Comparing methods with experiment: formation energy

AlOCl (Pmmn). Calculations give -2.507 eV/atom with PBE0, -2.631 eV/atom with DFT (r2SCAN), -2.566 eV/atom with HSE06+D3, -2.71 eV/atom with RPA, on the r2SCAN+rVV10 structure, -2.354 eV/atom with DFT-PBE, -2.686 eV/atom with DFT (LDA), -2.494 eV/atom with hybrid DFT (HSE06) and -2.439 eV/atom with DFT-PBEsol. In the lab it is -794.8 kJ/mol, or -2.746 eV/atom (formation enthalpy, powder, 298 K, solution calorimetry).

Na2Se2 (P63/mmc). Calculations give -0.873 eV/atom with DFT (LDA), -0.926 eV/atom with HSEsol, -0.889 eV/atom with OFR2, -0.803 eV/atom with DFT-PBEsol, -0.804 eV/atom with PET-OMAD-S (machine-learned potential), -0.827 eV/atom with SevenNet-0 (machine-learned potential), -0.928 eV/atom with hybrid DFT (HSE06) and -0.997 eV/atom with DFT (r2SCAN). In the lab it is -193.9 kJ/mol for NaSe, or -1.005 eV/atom (formation enthalpy, reaction calorimetry in liquid ammonia).

breyite (CaSiO3). Calculations give -3.117 eV/atom with hybrid DFT (HSE06), -3.172 eV/atom with MACE-MPA-0 (machine-learned potential), -3.094 eV/atom with SevenNet-l3i5+D3(BJ) (machine-learned potential), -3.311 eV/atom with r2SCAN+rVV10, -3.262 eV/atom with DFT (r2SCAN), -3.107 eV/atom with DFT-PBEsol, -3.11 eV/atom with TM and -3.047 eV/atom with SevenNet-0 (machine-learned potential). Measurements give -1632 kJ/mol, or -3.3829 eV/atom (formation enthalpy, wollastonite, 298 K).

Ag2SeO4 (Fddd). Calculations give -0.565 eV/atom with r2SCAN+D4, -0.487 eV/atom with hybrid DFT (HSE06), -0.568 eV/atom with r2SCAN+rVV10, -0.441 eV/atom with DFT-PBEsol, -0.541 eV/atom with r2SCAN+D3(BJ), -0.5 eV/atom with HSEsol, -0.608 eV/atom with MACE-MPA-0 (machine-learned potential) and -0.54 eV/atom with DFT (r2SCAN). In the lab it is -420.5 kJ/mol, or -0.6226 eV/atom (formation enthalpy, compiled standard enthalpy of formation), -421 kJ/mol, or -0.623 eV per atom (formation enthalpy), -396 kJ/mol, or -0.5863 eV/atom (formation enthalpy, 298.15 K) and -422.51 kJ/mol, or -0.62557 eV/atom (formation enthalpy, powder, 298 K, solution calorimetry).

rock-salt BaO. Calculations give -2.804 eV/atom with r2SCAN+D4, -2.833 eV/atom with DFT (LDA), -2.556 eV/atom with hybrid DFT (HSE06), -2.785 eV/atom with rev-vdW-DF2, -2.518 eV/atom with DFT-PBE, -2.76 eV/atom with DFT (r2SCAN), -2.757 eV/atom with r2SCANh and -2.901 eV/atom with vdW-DF2. Measurements give -548 kJ/mol, or -2.84 eV/atom (formation enthalpy, 298.15 K) and -553.5 kJ/mol, or -2.868 eV/atom (formation enthalpy).

alpha-Ca2P2O7. Calculations give -2.997 eV/atom with DFT (r2SCAN). Measurements give -3336.7 kJ/mol, or -3.1439 eV/atom (formation enthalpy, α, 298 K).

Ce3Te4 (I-43d). Calculations give -1.36 eV/atom with DFT-PBEsol, -1.418 eV/atom with MACE-MPA-0 (machine-learned potential), -1.767 eV/atom with DFT (r2SCAN) and -1.341 eV/atom with DFT (LDA). In the lab it is -1140 kJ/mol, or -1.69 eV/atom (formation enthalpy, calorimetry).

ADP (NH6PO4) (I-42d). Calculations give -1.291 eV/atom with r2SCAN+rVV10 and -1.261 eV/atom with DFT (r2SCAN). In the lab it is -1445.1 kJ/mol, or -1.2481 eV/atom (formation enthalpy, single crystal, 298.15 K, relative to white phosphorus) and -346.75 kcal/mol, or -1.253 eV/atom (formation enthalpy, 298 K).